Simulation summary

Crystal  Space group  System  Theory  Heat of formation [eV/atom]  experiment
orthorhombic NbIn₅Al  Pmm2, No. 25  -  r2SCAN  -0.07  -
trigonal Zr₂SnO₆  P321, No. 150  -  r2SCAN+rVV10  -3.10  -
triclinic ScTaF₈  P1̄, No. 2  -  r2SCAN+rVV10  -3.81  -
monoclinic YCo(BO₃)₂  C2, No. 5  -  r2SCAN+U  -2.59  -
hexagonal ScIr₃B₂  P6/mmm, No. 191  -  r2SCAN  -0.69  -
rhombohedral CuSi₃  R3̄m, No. 166  -  r2SCAN  0.02  -
cubic Mn₃Al₂C  P4₁32, No. 213  -  PBEsol  -0.17  -
orthorhombic YRhZnSi  Pnma, No. 62  spin-paired calculation  r2SCAN  -0.81  -
triclinic Cu₉Ge  P1̄, No. 2  -  r2SCAN  0.00  -
rhombohedral LiNbMoB₆  R3m, No. 160  -  r2SCAN  -0.59  -
monoclinic HoNiPb₅  Pm, No. 6  -  r2SCAN  -0.19  -
Na2S5  Pccn  no spin  HSE06  -0.52  Na2S5 (Pnma): formation enthalpy = -410 kJ/mol (powder, 298.15 K, experimental value quoted from the National Bureau of Standards tables)
base-centered orthorhombic (BCO) nitinol  -  -  r2SCAN  -0.40  TiNi (phase not stated): formation enthalpy = -67 kJ/mol (298 K)
hexagonal Sc₂B  P6₃/mmc, No. 194  -  r2SCAN  -0.43  -
orthorhombic HfFeSi₃  Cmmm, No. 65  -  r2SCAN  -0.37  -
orthorhombic FeF₄ (iron tetrafluoride)  Fdd2, No. 43  -  r2SCAN+U  -2.07  -
Mg5CoFe12O24  Imm2  -  r2SCAN+U  -1.99  -
tetragonal Nb₇B₂  P4/m, No. 83  -  r2SCAN  -0.34  -
orthorhombic BaCu₂O₃  Fdd2, No. 43  -  r2SCAN  -1.39  -
orthorhombic La₂CuO₄ (lanthanum cuprate)  Cmce, No. 64  -  r2SCAN+U  -2.92  -
cubic GeV₂N₄  Fd3̄m, No. 227  -  PBEsol  -0.70  -
monoclinic Mg₂IrO₄  C2/m, No. 12  -  r2SCAN  -1.99  -
trigonal CoVWN₄  P3m1, No. 156  -  r2SCAN  -0.52  -
monoclinic PdScTe₃  C2/m, No. 12  -  r2SCAN+rVV10  -0.70  -
BiV3O6  Pbcm  -  r2SCAN+U+rVV10  -2.23  -
BaAg  Cmcm  -  r2SCAN  -0.26  -
monoclinic VPdAu  C2/m, No. 12  -  r2SCAN  -0.25  -
AgBiRuO4  P-1  -  r2SCAN+rVV10  -0.93  -
Hf2Sn4Ta2O13  P1  -  r2SCAN  -2.61  -
monoclinic CsAgMoS₄  P2, No. 3  -  r2SCAN+rVV10  -0.71  -
tetragonal Cr₂OsO₆  P4₂/mnm, No. 136  -  r2SCAN+U  -1.88  -
Ge3Si  R-3m  -  r2SCAN  0.01  -